Computed values

[anisotropic Eliashberg theory in r2SCAN] Dy3CS2 (space group Immm): superconducting transition temperature from anisotropic Eliashberg theory in r2SCAN, including any correction for spin-orbit coupling = 0.4 K
[r2SCAN+rVV10, with independent particles] hexagonal BaAg₃Al₂ (space group #191): film extinction coefficient at 193 nm = 1.53, film n at 193 nm = 0.98, absorber thickness for OD = 3 at λ = 193 nm = 74 nm
[r2SCAN] Y5SnTe4 (space group I4/m), (310) surface: work function = 3.19 eV
[r2SCAN+rVV10] orthorhombic Ti₅Mo₃ (space group #25): modulus of rigidity = 26 GPa, elastic modulus = 73 GPa
[Meep, on r2SCAN] rhombohedral HfZr₃N₄ (space group #166): wire-grid PER at 365 nm = 0.0 dB, TM transmittance of the wire-grid polarizer at 365 nm = 38 %
[r2SCAN] rhombohedral In₃GeO₆ (space group #148): volume = 12.6 Å³ per atom
[r2SCAN+rVV10] rhombohedral NaBiTe₂ (space group #166): min. optical phonon freq. = 65 cm⁻¹, highest zone-centre vibrational frequency including the LO shift = 177 cm⁻¹
[r2SCAN] tetragonal Ca₄OF₆ (space group #137): r2SCAN Boltzmann-transport lattice thermal conductivity κ_l along the best-conducting direction at 300 K = 5.83 W m-1 K-1
[HSE06] trigonal InGeSe₃ (space group #162): theoretical direct band gap = 1.84 eV
[G0W0 with spin-orbit coupling] La4Ti3O12 (space group R-3): theoretical E_gap = 4.96 eV [experimental value: band gap 3.95 eV (powder, diffuse reflectance onset)]
[r2SCAN+rVV10] tetragonal Ca₂Sc₂Sn₂O (space group #139): ¹¹⁹Sn quadrupole splitting = 0.14 mm/s
[r2SCAN] Mg2InAsN4 (space group Pmn21): bulk modulus = 143 GPa
[r2SCAN] cubic ScZr₆N₈ (space group #225): r2SCAN electron-phonon resistivity at 300 K in the lowest-resistivity direction = 18.22 uOhm cm
[r2SCAN+rVV10] rhombohedral In₂BiTe (space group #166): plasma frequency anisotropy ω_p,mid/ω_p,max along the principal axes = 0.98, solar absorptivity of a planar surface = 36 %, visible light transmittance of a film 10 nm thick = 14 %, −ε′/ε″ (1064 nm) = 0.42, reflectance (1064 nm) = 56 %, ΔR between polarizations at 1064 nm = 16 points
[r2SCAN] MnSn4 (space group I4/mmm): magnetic moment per atom = 0.72 μB/atom
[G0W0 with spin-orbit coupling] tetragonal AgZn₂GaSe₄ (space group #121): theoretical E_gap = 1.91 eV